compound  symmetry  system  method  remark  magnetic moment [Bohr magnetons per atom]  expt.
Sr2Fe2OS2F2  I4/mmm, #139  FM ordering  PW91  -  0.86  -
TiAl3O6  R3, #146  lattice parameters set to YAl3O6 values  r2SCAN meta-GGA  -  0.10  -
Bi2FeAlS6  R3, #146  -  BLYP  -  0.50  -
NdAuPb  P6_3/mmc, #194  -  GGA-PBE  -  1.27  -
FePtPdNi  Pmmm, #47  -  r2SCAN meta-GGA  -  1.27  -
Mn2YNbO6  Cc  -  TPSS  -  1.00  -
Sr2MoVO6  Fmm2, #42  -  r2SCAN meta-GGA  -  0.03  -
Ti3VO8  P-4m2, #115  under 2.5 GPa pressure  GGA-PBE  -  0.08  -
NaCo4BiO7  Cmc2_1, #36  -  r2SCAN meta-GGA  -  0.00  -
Cu2CoSiS4  I-42m, #121  -  GGA-PBEsol  -  0.00  -
B2 NiMn  Pm-3m, #221  under 1.5 GPa pressure  PBEsol+SOC  -  2.15  -
MgMn6Ge6  P6/mmm, #191  -  GGA-PBE  -  0.94  saturation moment per atom 0.9385 μB (polycrystal, in a saturating field, 5 K, magnetisation at 9 T)
LaPrCl6  P-6, #174  (0001) in-plane biaxial strain of +0.8%  HSE06 hybrid DFT  -  0.25  -
La2NiGeO6  R-3, #148  -  PBE+U  -  0.00  -
Ti2Ta2Ru5Ni  P4mm, #99  -  DFT-LDA  -  0.00  -
CuFeSe2  R-3m  started as R-3m  r2SCAN meta-GGA  -  0.79  -
Mn3Ag2Zn5  P4/mmm, #123  -  rSCAN  -  0.96  -
Ge2Fe2O5  P-3m1, #164  -  rev-vdW-DF2  -  0.78  -
LiFeTiO4  Imma, #74  -  r2SCAN meta-GGA  -  0.00  LiFeTiO4 (spinel, Fd-3m): saturation moment per atom 0.011 μB (not the sample quenched from 1000 C)
Fe2C  Pnnm  spins ferromagnetic  GGA-PBE  -  1.00  Fe2C (ε): saturation moment per atom 1.15 μB
VSnS2Se2  P3m1  -1% biaxial strain in the (0001) plane  DFT-LDA  -  0.17  -
Pb2ZnReO6  Fm-3m, #225  -  MS2  -  0.08  -
LiAg2CrO3  P42/mnm  -  PBE+U  -  0.00  -
CrFeCN  P3m1, #156  -  GGA-PBEsol  -  0.60  -
FeNi4  C2/m, #12  under uniaxial strain of +0.8% in the [100] direction  GGA-PBE  -  1.02  unstrained Ni0.8Fe0.2 (alloy, Fm-3m): saturation moment per atom 1 μB
ScVAs3I3  Pm, #6  (001) in-plane biaxial strain of +2.4%  DFT-LDA  -  0.27  -
LiNiP2O7  C2, #5  -  GGA-PBEsol  -  0.09  -
NaCr2S4  P2/m, #10  -  GGA-PBE  -  0.72  -
Zr2CrB2  P4/mbm, #127  -  GGA-PBE  not the ground state  0.18  -
Ti2O3  R3m  -  GGA-PBEsol  -  0.14  -
NbNi3  Pm-3m, #221  under 7.5 GPa pressure  DFT-LDA  -  0.00  -
cubic SrRuO3  Pm-3m, #221  -  GGA-PBE  -  0.37  SrRuO3 (orthorhombic): saturation moment per atom 0.28 μB (low temperature)